Computed values

Task: estimate the r2SCAN result for TlSrPbTaO6 (R3, rhombohedral).
Answer: volume 14 Å³ per atom

Task: estimate the r2SCAN result for U3CS (P3m1).
Answer: volume 18 Å³ per atom

Q: What does r2SCAN+D4 give for trigonal Te (P3121, trigonal)?
A: The volume is 35 Å³ per atom.
Measurements on it find a volume of 34.00 Å³/atom (diffraction).

Q: What does r2SCAN+rVV10 give for CsLa2CuSe6 (C2/m, monoclinic)?
A: The volume is 29 Å³ per atom.